formula & symmetry & case & method & remark & result & experiment \\
\hline
cubic gallium(III) arsenide & - & (001) biaxial strain, ε = -0.8% & PBE & - & E_strain 1.151 meV/atom; average in-plane stress (tensile positive) -0.878 GPa & - \\
MoSTe & - & sheet, biaxial in-plane strain ε = +2% & HSE06@PBE & doubtful & ionization potential 4.48 eV & - \\
Nb2VTaS8 & - & sheet, biaxial in-plane strain ε = -1.2% & PBE & - & work function 5.39 eV & - \\
NiAl & R-3m & - & PBE & doubtful: it includes the strain energy of another functional's geometry & E_f -0.40 eV/atom & NiAl (CsCl type, Pm-3m): formation enthalpy = -28.3 kcal/mol, or -0.614 eV/atom (298 K) \\
SnZrBa2O6 & P4/mmm & - & rigid-ion Morse (force field) & without LO-TO splitting & highest phonon wavenumber at q = 0 (without LO–TO splitting) 839 cm⁻¹ & - \\
HfZrPb2O6 & Pmm2 & (001) biaxial strain, ε = +2% & r2SCAN & - & volume per atom 14.7 Å³/atom & - \\
BFO & P4mm & - & PBE & not the ground state & largest single-site spin moment (m_max) 3.520 μB & BiFeO3 (rhombohedrally distorted perovskite, R3c): ordered moment = 4.11 μB (single crystal, for Fe) \\
Mg2CdZn2O5 & Imm2 & - & r2SCAN+D3(BJ)-ATM & - & computed minimum vertical band gap 1.335 eV & - \\
GdRuSi3 & Pm-3m & - & PBE+U & - & magnetic moment 0.47 μB per atom & - \\
BiPb2ScO6 & Fm-3m & constrained to the ScPb2SbO6 lattice & HSE06 & - & computed minimum vertical band gap 3.732 eV & - \\
HgCaAsI & Pmm2 & - & PBEsol & - & E_f -0.69 eV/atom & - \\
Fe2CoPtNi8 & Amm2 & -2.4% uniaxial strain along [001] & PBEsol & - & volume per atom 10.9 Å³/atom & - \\
Sn3Fe13 & Pm-3m & under 5 GPa & PBEsol & - & a-axis length 5.799 Å; D_calc 9.215 g/cc; ⟨d_NN⟩ 2.446 Å; shortest Sn nearest-neighbour distance 2.558 Å; largest Sn–ligand distance in the first coordination shell 2.558 Å; ΔV/V -2.779 % & - \\
8H-zinc(II) sulfide & - & - & PBE & - & electron band mass 0.17 m_e & ZnS (F-43m): electron mass = 0.2 m_e (infrared cyclotron resonance in pulsed fields) \\
cubic BAs & F-43m & +3.38% shear strain between [001] and [110] & PBE & - & lowest zone-center optical phonon frequency (negative if imaginary) 663.0 cm⁻¹; ε_∞ (isotropic average) 9.900; mean long-wavelength refractive index 3.146 & unstrained BAs (F-43m): refractive index = 3.29 (at 657 nm, Fabry-Perot interference) \\
TiHfN2 & Pmmn & (001) biaxial strain, ε = -1% & PBE & - & lowest zone-center optical phonon frequency (negative if imaginary) 123.1 cm⁻¹ & - \\
Al4Sb3P & P-43m & - & r2SCAN & without LO-TO splitting & highest phonon wavenumber at q = 0 (without LO–TO splitting) 364 cm⁻¹ & - \\
cubic perovskite strontium zirconium oxide & - & - & LAK & - & computed band gap 3.98 eV & - \\
Al2PAs & R3m & - & PBE & doubtful: it includes the strain energy of another functional's geometry & E_f -0.55 eV/atom & - \\
SnTiS4 & P3m1 & - & GW (G₀W₀@PBE) & - & computed band gap 1.25 eV & - \\
MgCu2-type V2Zr & - & (001) biaxial strain, ε = -1.2% & r2SCAN & - & volume per atom 16.5 Å³/atom & unstrained V2Zr (Fd-3m): volume = 17.09 Å³/atom (diffraction) \\
chalcopyrite TlCuSe2 & - & (001) biaxial strain, ε = +1.5% & PBE+U & - & volume per atom 26.9 Å³/atom & unstrained TlCuSe2 (I-42d): volume = 24.81 Å³/atom (diffraction) \\
GaY3O6 & Cmc21 & uniaxially strained by +0.5% along [001] & PBEsol & - & E_strain 0.227 meV/atom; uniaxial tensile stress (negative in compression) 1.286 GPa & - \\
ε-FeSi-type nickel monosilicide & - & uniaxially strained by -1.5% along [110] & AM05 & - & volume per atom 11.0 Å³/atom & unstrained NiSi (Pnma): volume = 12.10 Å³/atom (diffraction) \\
β-indium monoselenide & P63/mmc & (0001) biaxial strain, ε = -4.5% & PBE+D3(BJ) & without LO-TO splitting & highest phonon wavenumber at q = 0 (without LO–TO splitting) 240 cm⁻¹ & unstrained InSe (P63/mmc): highest zone-centre phonon = 227 cm⁻¹ (micro-Raman at room temperature) \\
pyrochlore Lu2Ti2O7 & Fd-3m & - & PBEsol & - & a-axis length 9.977 Å; D_calc 7.460 g/cc; ⟨d_NN⟩ 2.005 Å; shortest Ti nearest-neighbour distance 1.946 Å; largest Ti–ligand distance in the first coordination shell 1.946 Å & a = 10.024 Å (cubic pyrochlore, 0 K, powder X-ray diffraction), density = 7290 kg/m³ \\
SnAsSe3 & - & sheet, +4.8% in-plane uniaxial strain perpendicular to the shortest lattice vector, other dimensions fixed & PBEsol & - & EA 4.74 eV & - \\
Au5Sb & R32 & (0001) biaxial strain, ε = +0.8% & LAK & doubtful & density of electronic states g(E) within roughly 0.2 eV on either side of the Fermi level 0.241 states/eV per atom & - \\
tungsten telluride & - & sheet & PBE0@PBE & - & EA 2.83 eV & - \\
Bi2CoSr2O6 & Cmmm & - & PBE+U & - & a-axis length 5.272 Å; lattice parameter b 25.18 Å; c lattice constant 5.225 Å & - \\
strontium magnesium fluoride & R-3m & - & PBEsol & - & lowest zone-center optical phonon frequency (negative if imaginary) -105.8 cm⁻¹; ε_∞ (isotropic average) 2.274; mean long-wavelength refractive index 1.508; double refraction (n_e − n_o) 0.007 & - \\
CoPd & P-6m2 & - & revPBE & - & magnetic moment 1.11 μB per atom & CoPd (alloy, Fm-3m): saturation moment per atom = 1.165 μB (magnetic induction) \\